DFT results

compound, symmetry, system, theory, remark, result, expt.
KCdSbCl6, P312, -, r2SCAN, -, computed band gap 3.75 eV, -
MgSnHg2S4, I-42m, -, GLLB-SC, -, hole mass (harmonic mean over directions) 0.804 m_e, -
Cd5S4Se, R3m, under an applied pressure of 6 GPa, HSE06, -, lowest optical phonon at the zone centre (negative if imaginary) 21.27 cm⁻¹, -
CsAlSi, P63/mmc, -, r²SCAN+D3(BJ), -, energy of formation -0.06 eV/atom, -
fluorite-type CoSi2, -, "ε_[111] = -3%, uniaxial", r2SCAN, -, "density of states within about 0.2 eV of the Fermi level 0.321 states/eV per atom; mean Fermi velocity 7.783 10⁵ m/s; Drude plasma energy (mean over directions) 6.589 eV; Drude plasma energy (in the basal plane) 6.563 eV; Drude plasma energy (along c) 6.641 eV; resistivity times mean free path, ρλ (mean over directions) 9.277 10⁻¹⁶ Ω m²", unstrained CoSi2 (Fm-3m): plasma energy = 5.8 eV (optical)
MgLa2SiO6, R-3, -, PBEsol, -, energy of formation -3.26 eV/atom, -
AuAlS2, Pccm, -, r²SCAN+D4, -, energy of formation -0.85 eV/atom, -
Mn4Al4SiGe3, I4mm, -, HSE06, -, density of states within about 0.4 eV of the Fermi level 0.301 states/eV per atom; spin polarisation near the Fermi level -24.97 %; largest spin moment on one atom 3.767 μB, -
Na2TaBiO6, R3, ε_biax = -1.6% in the (10-10) plane, v2-sregTM, -, computed smallest direct gap 2.044 eV, -
epsilon-HfH2, I4/mmm, -, r2SCAN, -, lattice constant a 3.460 Å; lattice constant c 4.290 Å; density 11.67 g/cm³; mean distance to the nearest neighbour 2.035 Å; mean distance from Hf to its 8 nearest neighbours 2.035 Å, "a = 3.461, c = 4.395 Å (diffraction), density = 11.4 g/cm³"
YCuSe2, C2/m, on the lattice of ScCuSe2, HSE06, -, computed band gap 1.49 eV, -
Cs2GeCl2Br2, I4/mmm, -, mBEEF, -, computed band gap 2.07 eV, -
Co2PtPd, P4/mmm, -, r²SCAN+SOC, -, net moment 1.23 μB/atom, -
CaMgAg4Se8, I-4, -, PET-OMAD-S (machine-learned potential), doubtful: the cell and its end members may not have kept one structure, energy of mixing from CaAg2Se4 and MgAg2Se4 in the I41/a structure 2.767 meV/atom, -
ZnMoO4, P21/c, -1% biaxial strain in the (001) plane, PBEsol, -, "energy relative to the unstrained cell 0.318 meV/atom; mean in-plane stress, positive in tension -0.138 GPa", -
Ba2VSbO6, Fm-3m, -, PET-OMat-S (machine-learned potential), -, elastic constant C11 144.5 GPa; elastic constant C12 146.5 GPa; elastic constant C44 93.47 GPa, -
RaCaPd2O6, P3m1, -, HSE06, without LO-TO splitting, top optical phonon 659 cm-1, -
Ba2Rh2Si3Ge3, C2, "-2.25% uniaxial strain along [001], other dimensions held", r2SCAN, -, mean distance to the nearest neighbour 2.608 Å; shortest distance from Si to its first shell of neighbours 2.379 Å; longest distance from Si to its first shell of neighbours 2.684 Å, -
Mg3ZnO4, P-43m, under an applied pressure of 16 GPa, r2SCAN, -, lattice constant a 4.410 Å; density 3.917 g/cm³; mean distance to the nearest neighbour 1.906 Å; shortest distance from Mg to its first shell of neighbours 1.902 Å; longest distance from Mg to its first shell of neighbours 1.902 Å; change in volume -9.289 %, -
Mg3ZnTe4, P-43m, -, r²SCANh, -, computed smallest direct gap 2.929 eV, -
Fe2BiNbO6, R3, -, r²SCAN+rVV10, doubtful, mean electron mass 3.09 m_e, -
Au2Zn3, P-3m1, -, r²SCAN+SOC, -, volume 17.1 Å³/atom, -
Ag3AuAl4, I4mm, -, r2SCAN, -, volume 16.5 Å³/atom, -
TaVPt6, Cmmm, ε_biax = +0.8% in the (001) plane, PBEsol, -, net moment 0.08 μB/atom, -